Calculated properties

When NiPdRh4S8 [F-43m] (+1.2% biaxial strain in the (001) plane) is calculated with GGA-PBE, the crystallographic density D_x is 5.749 g/cm^3, the ⟨d_NN⟩ is 2.313 angstrom, the smallest first-neighbour distance of rhodium is 2.370 angstrom, the largest Rh–ligand distance in the first coordination shell is 2.407 angstrom and the ε_⊥ (normal to the (001) plane) is -1.523 %.
When wurtzite GaP [P63mc] (+1.5% biaxial strain in the (0001) plane, other dimensions held) is calculated with GGA-PBEsol, the minimum optical phonon frequency ω_min at the Γ point (imaginary modes negative) is 75.92 cm⁻¹.
When W3Mo [P2/m] (+1.5% [100] uniaxial strain, lateral dimensions fixed) is calculated with TPSS, the DOS near E_F (about ±0.2 eV) is 0.481 states/eV per atom.
When NiCoB2 [P21/m] (-1% uniaxial strain along [100]) is calculated with LDA (VWN), the calculated energy gap is 0.00 eV.
We ran GGA-PBEsol on Ti2SiGe3 [P3m1] and found that its crystallographic density D_x is 4.976 g/cm^3, its ⟨d_NN⟩ is 2.273 angstrom, its lattice parameter along the a axis is 3.376 angstrom, its c is 11.55 angstrom and its average of the 4 shortest interatomic distances from the Ti site is 2.438 angstrom.
When W4SeS7 [R3m] (+0.5% biaxial strain in the (0001) plane) is calculated with DFT-LDA, the E_strained − E_unstrained is 0.769 meV per atom and the ⟨σ_∥⟩ (tension positive) is 1.484 GPa.
We ran r²SCAN on In2AsP [P-4m2] (-2.4% biaxial strain in the (001) plane) (remark: without LO-TO splitting) and found that its maximum zone-center phonon frequency (no LO-TO splitting) is 311 cm⁻¹.
We ran HSE06@PBE on an atomically thin sheet of magnesium iodide (MgI2) and found that its E_vac − E_VBM is 7.04 eV.
We ran DFT-LDA on Cd4MnS5 [R3m] and found that its magnetization M is 0.50 μ_B/atom.
When Mg14CuCoO16 [P4/mmm] is calculated with GGA-PBEsol (remark: doubtful), the DOS near E_F (about ±0.4 eV) is 0.216 states/eV per atom and the spin polarization around the Fermi energy is -43.95 %.
When InNbS4 [Cmmm] (at 8 GPa) is calculated with GGA-PBEsol, the calculated energy gap is 0.00 eV.
When elpasolite Rb2NaCrF6 is calculated with GGA-PBE, the K_0 is 40 GPa.
We ran GGA-PBEsol on InGaN2 [Cm] (uniaxial [001] strain of +1.5%) and found that its hole effective mass (harmonic mean over directions) is 0.185 m_e, its E_strained − E_unstrained is 2.196 meV per atom and its longitudinal stress in uniaxial tension (+) or compression (−) is 3.676 GPa.
When Na2MgSn [P63/mmc] is calculated with MACE-MPA-0+D3(BJ) (machine-learned potential), the atomic volume is 26.0 Å^3/atom. In the lab, it shows a volume of 27.85 Å³/atom (293 K, diffraction).
When Co3PdMn2 [P3m1] (+2.25% shear strain between [0001] and [11-20]) is calculated with r²SCAN, the magnetization M is 1.60 μ_B/atom.
We ran WC on Sn2GeSi [C2/m] (remark: doubtful: it includes the strain energy of another functional's geometry) and found that its formation energy per atom is 0.10 eV/atom.
When FeCoNi2Si8 [Cm] is calculated with SevenNet-0 (machine-learned potential), the formation energy per atom is -0.43 eV/atom.
When CoAl [R-3m] (spins ferromagnetic) is calculated with DFT-LDA (remark: doubtful: it includes the strain energy of another functional's geometry), the formation energy per atom is -0.27 eV/atom. In experiments on CoAl (CsCl type, Pm-3m), the formation enthalpy is -26.4 kcal/mol.
We ran PET-OMat-S (machine-learned potential) on Ru7Co [Amm2] and found that its atomic volume is 13.4 Å^3/atom.
We ran GGA-PBEsol on MgZnO2 [P-4m2] (at 8 GPa) and found that its lattice parameter along the a axis is 3.208 angstrom, its c is 4.364 angstrom, its crystallographic density D_x is 4.500 g/cm^3, its ⟨d_NN⟩ is 1.935 angstrom, its smallest first-neighbour distance of magnesium is 1.931 angstrom and its largest Mg–ligand distance in the first coordination shell is 1.931 angstrom.
We ran PET-OMAD-S (machine-learned potential) on Sn3GeSi2N8 [Pm] (biaxially strained by -0.75% in the (001) plane) and found that its atomic volume is 13.5 Å^3/atom.
We ran vdW-DF on Mg2AsI [R3m] (on the lattice of Mg2AsBr) and found that its minimum optical phonon frequency ω_min at the Γ point (imaginary modes negative) is 37.27 cm⁻¹.
We ran MEAM (force field) on CoCu3 [Pmmm] and found that its isotropic shear modulus μ (Hill approximation) is 58.50 GPa, its modulus of elasticity (Hill average) is 156.2 GPa, its polycrystalline Poisson's ratio ν (Hill average) is 0.335, its longitudinal wave velocity of the polycrystalline aggregate is 5.179 km s⁻¹, its transverse acoustic velocity v_T in polycrystalline form is 2.578 km s⁻¹ and its Debye temperature Θ_D from the average sound velocity is 378.6 K.
We ran GGA-PBEsol on TiNbO4 [P-4m2] and found that its formation energy per atom is -2.79 eV/atom.